Compound  Space group  System  Theory  Remark  Result  measured
Ru5Rh7  #156  -  r2SCAN  -  bulk modulus K 304 GPa  -
Cd2In2Te5  #5  -  DD-r2SCANH with spin-orbit coupling  -  theoretical Eg 1.40 eV  -
CsSc12Hf8B4S18  #25  -  r2SCAN+rVV10  -  net magnetization 0.00 μB per atom  -
Tl2TiO3  #4  -  r2SCAN  -  cell volume per atom 18.8 Å³ per atom  -
Hf2Zr2C3  #12  H at an interstitial site (H_i)  r2SCAN  -  H–host binding energy for a single guest atom 0.85 eV; effective volume of one added hydrogen atom -0.4 Å³; change in the cell's net magnetic moment due to a single hydrogen interstitial 0.00 Bohr magnetons  -
YSc3Hf5Ge8Se24  #8  -  r2SCAN  -  cell volume per atom 26.1 Å³ per atom  -
Be2Si3CN4  #4  -  HSE06  -  cell volume per atom 8.7 Å³ per atom  -
Pb2Y2O7  #227  -  r2SCAN  -  formation energy per atom -2.32 eV atom⁻¹  -
Ca2PI  #166  -  HSE06  -  cell volume per atom 29.9 Å³ per atom  volume = 29.75 Å³/atom (diffraction)
Li3Ca2PN4  #12  -  r2SCAN  -  bulk modulus K 62 GPa  -
LiB32N32  #164  -  r2SCAN+rVV10  the magnetic order is undecided  net magnetization 0.02 μB per atom  -
Bi7Ir(PO4)8  #1  -  r2SCAN+rVV10  -  density 6.91 g/cm^3; decomposition energy ΔEd (compound minus competing phases) 44 meV/atom; cohesive energy of the solid 5.07 eV atom⁻¹  -
HfZr2Pd2  #129  -  PBEsol  -  net magnetization 0.00 μB per atom  -
(010)-oriented RbBiO2 surface  #15  -  r2SCAN  -  IP 3.85 eV  -
(331)-oriented In2Ru2O7 surface  #227  -  r2SCAN  may be polar  E_surf 1.47 J m⁻²  -
hafnium titanate  #13  -  r2SCAN+U  -  theoretical Eg 3.79 eV  HfTiO4 (orthorhombic, Pbcn): optical gap = 3.42 eV (nanostructure, nanocrystalline sputtered film, allowed indirect transition, optical transmission)
Zr3SnN  Cmcm  -  r2SCAN  -  bulk modulus K 144 GPa  -
CuBe2AlTe4  #31  -  HSE06  -  theoretical Eg 2.22 eV  -
MnVO4  #15  -  r2SCAN+U  -  formation energy per atom -2.21 eV atom⁻¹  -
TlSbO3  #182  -  r2SCAN+rVV10  -  barrier height for layer gliding 5.59 meV Å⁻²; energy barrier for interlayer sliding at the more resistant gap if two exist 5.59 meV Å⁻²  -
(10-13)-oriented Zr4PbO2 surface  #194  -  r2SCAN  -  E_vac − EF 3.54 eV  -
Ba2MgIr2  #71  -  r2SCAN+rVV10  -  formation energy per atom -0.18 eV atom⁻¹  -
hexagonal Al4SiC4  -  -  HSE06  -  net magnetization 0.00 μB per atom  -
PaV2Ge2C  #123  -  r2SCAN  -  cell volume per atom 14.9 Å³ per atom  -
HfV2O7  Pa-3  -  derived from HSE06, and from the study of self-trapping (r2SCAN, with the carrier's self-interaction removed), with any spin-orbit correction  -  theoretical conduction band minimum relative to the small hole polaron level, with any spin-orbit correction to Eg 2.80 eV  -
RhZr2N2Se2  #166  -  r2SCAN  -  bulk modulus K 146 GPa  -
NaCu3S2  #227  -  HSE06  -  theoretical Eg 2.41 eV  -
BaCaO2  R-3m  -  r2SCAN  -  ε∞ 3.84; lowest optical phonon frequency at Γ 99 cm⁻¹; highest Γ-point phonon frequency including LO–TO splitting 489 cm⁻¹  -
BaHf2N3  #164  -  PBEsol  -  net magnetization 0.00 μB per atom  -
Hf7B10N2  #187  -  r2SCAN  -  density 11.79 g/cm^3; decomposition energy ΔEd (compound minus competing phases) 28 meV/atom; cohesive energy of the solid 7.33 eV atom⁻¹; Fermi-level density of states 0.19 per eV per atom  -
strontium uranate  #57  -  r2SCAN  -  density 7.22 g/cm^3; decomposition energy ΔEd (compound minus competing phases) 19 meV/atom; cohesive energy of the solid 6.54 eV atom⁻¹  -
CeMn26Co27  #221  -  r2SCAN  -  formation energy per atom -0.12 eV atom⁻¹  -